Simulation summary

At the DFT (PBEsol) level, Cr3Fe3Ni2C2 [P-4m2] (remark: doubtful) shows a magnetic moment of 0.6 μB/atom. At the SCAN level, BaSrTi2O6 [P4mm] shows a calculated smallest direct gap of 2.650 eV. Measurements on BaSrTi2O6 (alloy, Pm-3m) find a smallest direct gap of 3.96 eV (film, optical transmittance). According to GFN1-xTB (tight binding), ordered WSe1.75S0.25 [Cm] (biaxially strained by -3% in the (001) plane, cell otherwise fixed) has a hole mass (harmonic mean over directions) of 0.613 m_e, an energy relative to the unstrained cell of 17.26 meV/atom and a mean in-plane stress, positive in tension of -5.570 GPa. According to DFT (PBEsol), Ti2TaC2Si [P6_3mc] has a density of states within about 0.4 eV of the Fermi level of 0.307 states/eV per atom. According to DFT (PBE), Be3In [P-6m2] (remark: doubtful: it includes the strain energy of another functional's geometry) has a formation energy of 0.7 eV/atom. According to DFT (PBEsol), hcp copper [P6_3/mmc] (at p = 3 GPa) has a volume of 11 Å³/atom. In the lab, Cu (Fm-3m) at ambient pressure shows a volume of 11.50 Å³/atom (diffraction). At the PBE+U level, RbCrF5 [P1] shows a magnetic moment of 0.0 μB/atom. According to PBE+D3(BJ), cubic sodium tetraselenoantimonate (-1.2% (001) biaxial strain) has a volume of 24 Å³/atom. In the lab, unstrained Na3SbSe4 (I-43m) shows a volume of 26.38 Å³/atom (diffraction). At the MACE-MPA-0+D3(BJ) (machine-learned potential) level, LiNbO3 [C2/m] (+2% biaxial strain in the (001) plane, other dimensions held) shows an energy relative to the unstrained cell of 7.166 meV/atom and a mean in-plane stress, positive in tension of 4.606 GPa. At the GLLB-SC level, ordered Sn0.5Si0.5C [P3m1] (ε_[1-100] = +3%, uniaxial) shows a calculated smallest direct gap of 2.529 eV. At the DFT (PBEsol) level, lead zirconate titanate 50/50 [I4mm] (remark: without LO-TO splitting) shows a highest zone-center phonon of 801 cm-1. At the DFT (PBEsol) level, MnCoNi6 [P4/mmm] (+2% [001] uniaxial strain, lateral dimensions fixed) shows a density of states within about 0.2 eV of the Fermi level of 1.173 states/eV per atom, a spin polarisation near the Fermi level of -62.92 %, a largest spin moment on one atom of 3.265 μB, an energy relative to the unstrained cell of 4.048 meV/atom and a uniaxial stress, positive in tension of 5.837 GPa. According to DFT-LDA, SiC3 [Pmm2] (at p = 2 GPa) has a volume of 11 Å³/atom. According to DFT (PBEsol), Ca3Zr3Sn2C2 [P-4m2] (-1% (100) biaxial strain) has a volume of 20 Å³/atom. According to PBE+D3(BJ), BiTaSe4 [P-6m2] has a density of states within about 0.2 eV of the Fermi level of 0.750 states/eV per atom. According to revPBE, K4SnS4 [P-43m] has an electron effective mass of 0.44 m_e. According to GLLB-SC, TiGeSi2N4O2 [P1] (+2% uniaxial strain along [010]) has a hole mass (harmonic mean over directions) of 2.920 m_e. At the r2SCAN meta-GGA level, NaLiV2O6 [C2/c] shows a magnetic moment of 0.0 μB/atom. At the PBE+D3(BJ) level, ordered GaTe0.5Se0.5 [P3m1] (at p = 4 GPa) shows a calculated band gap of 0.2 eV. As measured, GaTe0.5Se0.5 (alloy, monoclinic, C2/m) has a band gap of 1.8 eV (nanostructure, photoluminescence). At the DFT (PBE) level, GST225 [Cm] (-1% (001) biaxial strain) shows a mean in-plane stress, positive in tension of -0.874 GPa. At the r²SCAN+SOC level, ThPd2Ge2 [I4/mmm] (remark: doubtful: it includes the strain energy of another functional's geometry) shows a formation energy of -0.8 eV/atom. According to DFT (PBEsol), Pb3ZrHf2O9 [Amm2] has an electron effective mass of 0.33 m_e. At the DFT (PBEsol) level, Li8HfO6 [R-3] shows a lattice constant a of 5.441 Å, a lattice constant c of 15.33 Å, a density of 4.181 g/cm³ and a mean distance to the nearest neighbour of 1.926 Å. According to PW91, a two-dimensional crystal of InTeI has an electron affinity of 4.3 eV.